DFT results

compound; symmetry; case; lab value; method; result
ScCrH2; Pmmm; +2% uniaxial strain along [001], other dimensions held; -; r2SCAN; "D(E) averaged from about 0.2 eV below to about 0.2 eV above E_F 0.295 states/eV per atom; mean magnitude of the group velocity on the Fermi surface 3.566 10⁵ m/s; spin polarization P close to the Fermi level -4.49 %; highest spin moment of any atom 2.922 Bohr magnetons"
NbWS2Se2; P-6m2; +2% (0001) biaxial strain; -; PBE+D3(BJ); "D(E) averaged from about 0.2 eV below to about 0.2 eV above E_F 0.514 states/eV per atom; E_strained − E_unstrained 10.72 meV per atom; ⟨σ_∥⟩ (tension positive) 4.440 GPa"
barium lead hydride (BaPbH4); P-6m2; -; -; LAK; D(E) averaged from about 0.2 eV below to about 0.2 eV above E_F 0.037 states/eV per atom
Co-Pt compound CoPt; Imm2; -; CoPt (P4/mmm): ordered moment = 1.7 μB (for Co, on a powder); rSCAN; "D(E) averaged from about 0.2 eV below to about 0.2 eV above E_F 0.666 states/eV per atom; spin polarization P close to the Fermi level -61.74 %; highest spin moment of any atom 2.083 Bohr magnetons"
Rh-Cu-Al compound RhCuAl4; I422; +1% strain applied along the [110] axis; -; AM05; "D(E) averaged from about 0.2 eV below to about 0.2 eV above E_F 0.374 states/eV per atom; E_strained − E_unstrained 0.614 meV per atom; stress along the uniaxial loading direction (positive for tension) 1.430 GPa"
Co-Ni-Cu-Sn compound CoNiCuSn; P2_1/m; +1.5% strain applied along the [001] axis; -; PBE; "D(E) averaged from about 0.2 eV below to about 0.2 eV above E_F 0.980 states/eV per atom; spin polarization P close to the Fermi level -49.90 %; highest spin moment of any atom 1.208 Bohr magnetons; E_strained − E_unstrained 1.160 meV per atom; stress along the uniaxial loading direction (positive for tension) 1.875 GPa"
MnP-type PtGe; Pnma; +0.75% biaxial strain in the (001) plane; -; rSCAN; D(E) averaged from about 0.2 eV below to about 0.2 eV above E_F 0.225 states/eV per atom
tantalum ruthenium nitride (Ta4Ru2N3); C2/m; +1.5% (001) biaxial strain; -; PBEsol; "D(E) averaged from about 0.2 eV below to about 0.2 eV above E_F 0.567 states/eV per atom; E_strained − E_unstrained 6.657 meV per atom; ⟨σ_∥⟩ (tension positive) 5.981 GPa"
Rh2Cu; I4/mcm; +1.5% biaxial strain in the (100) plane; -; PBE; "D(E) averaged from about 0.2 eV below to about 0.2 eV above E_F 1.381 states/eV per atom; spin polarization P close to the Fermi level -16.73 %; highest spin moment of any atom 0.871 Bohr magnetons; E_strained − E_unstrained 1.113 meV per atom; ⟨σ_∥⟩ (tension positive) 0.568 GPa"
Lu-Au-Sn compound LuAuSn; F-43m; 3 GPa; -; PBE+SOC; D(E) averaged from about 0.2 eV below to about 0.2 eV above E_F 0.087 states/eV per atom
Ir-Cu compound IrCu5; R-3m; 3 GPa; -; PBEsol; D(E) averaged from about 0.2 eV below to about 0.2 eV above E_F 0.622 states/eV per atom
ScTlGe; F-43m; -; -; vdW-DF-cx; "D(E) averaged from about 0.2 eV below to about 0.2 eV above E_F 0.900 states/eV per atom; mean magnitude of the group velocity on the Fermi surface 4.193 10⁵ m/s"
TaSSe; -; sheet, both in-plane lattice constants changed by +4%; -; PBEsol; "D(E) averaged from about 0.2 eV below to about 0.2 eV above E_F 0.847 states/eV per atom; E_strained − E_unstrained 44.00 meV per atom; average in-plane stress (tensile positive) 5.164 N/m"
rock-salt YS; -; -; -; r2SCAN+rVV10; "D(E) averaged from about 0.2 eV below to about 0.2 eV above E_F 0.431 states/eV per atom; mean magnitude of the group velocity on the Fermi surface 9.235 10⁵ m/s"
HfZrSiPd; Pm; -; -; r2SCAN; D(E) averaged from about 0.2 eV below to about 0.2 eV above E_F 0.681 states/eV per atom
indium oxide (In2O); Pn-3m; -; -; PBEsol; D(E) averaged from about 0.2 eV below to about 0.2 eV above E_F 0.509 states/eV per atom